DFT results

When Ta2Fe4GaAl in P4/mmm is calculated with r2SCAN meta-GGA, the E_f is -0.2 eV per atom. We ran r2SCAN meta-GGA on the lithium zinc antimonide LiZn2Sb in No. 225 and found that its magnetic moment per atom is 0.0 Bohr magnetons per atom. We ran r2SCAN meta-GGA on AsLa2LiO6 in No. 2 and found that its magnetic moment per atom is 0.0 Bohr magnetons per atom. We ran r²SCAN+DMFT at 600 K with a fixed double counting on MnAu7 in Fm-3m (double counting: fixed, bands: r2scan, kelvin: 600) (remark: sensitive to the assumed scattering) and found that its DMFT-calculated S²/ρ in the PM phase at 600 K is 46.1 μW/(cm K²). We ran r²SCAN+rVV10 on VO2F (vanadium dioxyfluoride) in No. 59 and found that its magnetic moment per atom is 0.0 Bohr magnetons per atom. When the lithium beryllium arsenide LiBeAs in No. 194 (temperature: 300) is calculated with Boltzmann equation in PET-MAD, on a structure that the potential relaxed and DFT didn't, the Tr(κ_L)/3 at 300 K (BTE, ML interatomic potential) is 4.77 W/m-K, the lattice contribution to the thermal conductivity at 300 K, maximum over all directions (Boltzmann transport, machine-learnt potential) is 6.30 W/m-K, the lowest directional lattice thermal conductivity at 300 K from the Boltzmann transport equation with a machine-learning interatomic potential is 1.72 W/m-K, the MLIP-based Boltzmann-transport lattice thermal conductivity anisotropy (highest/lowest direction) at 300 K is 3.67, the directionally averaged lattice thermal conductivity κ_L of the isotopically pure crystal at 300 K from the phonon BTE with an ML potential is 4.79 W/m-K and the average phonon linewidth as a percentage of frequency at 300 K from a BTE calculation with a machine learning potential (MLP) is 5.88 %. When GeSSeSn (010) in No. 26 is calculated with r²SCAN+rVV10, the surface formation energy is 0.4 J m⁻². We ran r2SCAN meta-GGA on the strontium tantalum sulfide SrTaS3 in No. 62 and found that its volume is 21 A^3/atom. We ran HSE06 hybrid DFT on the cesium lead hafnium oxide Cs16Pb4Hf3O12 in No. 218 and found that its E_f is -1.6 eV per atom. When intermetallic BaAl3 in No. 194 is calculated with r²SCAN, for the best-conducting or the mean polarisation, the lowest plasmon energy ħω_p (highest-conductivity or averaged polarization) is 10.83 eV. When the cadmium zinc selenide CdZn3Se4 in No. 31 is calculated with HSE06 hybrid DFT, the calculated minimum vertical gap between the valence and conduction bands is 2.21 eV and the calculated E_gap with SO coupling is 2.07 eV. Measurements on CdZn3Se4 (alloy, F-43m) find a band gap of 2.46 eV (film, 15 K, photoluminescence). We ran r2SCAN meta-GGA on the thulium sulfide Tm11S14 in No. 12 and found that its incompressibility is 80 GPa. We ran a learned potential, on a structure that the potential relaxed and DFT didn't on the nickel scandium telluride NiScTe in No. 216 and found that its MLIP-relaxed volume (no DFT relaxation) is 18.60 A^3/atom, its formation energy from a machine-learning potential on its own relaxed structure without DFT relaxation is -0.750 eV per atom and its MLP-predicted formation energy with respect to competing phases for a structure relaxed by the MLP only, without DFT is 232 meV atom⁻¹. When ZnSiO3 (zinc metasilicate) in No. 62 is calculated with r2SCAN meta-GGA, the high-frequency dielectric constant is 3.76, the minimum optical phonon frequency at q = 0 is 143 cm⁻¹, the top of the phonon spectrum at Γ with the LO–TO correction applied is 898 cm⁻¹ and the mean polar phonon frequency is 214 cm⁻¹. We ran perturbation theory (r²SCAN) on the copper silver phosphide Cu3AgP8 in No. 1 (temperature: 600, bands: hse06, carriers: holes, doping: 19) and found that its electronic contribution to the dielectric constant as entered in AMSET is 14.0. We ran r²SCAN+rVV10 on Ba2Bi3O12SnSr2 in No. 146 and found that its density is 7.47 g/cm3, its energy of cohesion is 4.83 eV per atom and its Fermi-level density of states is 0.123 per eV per atom.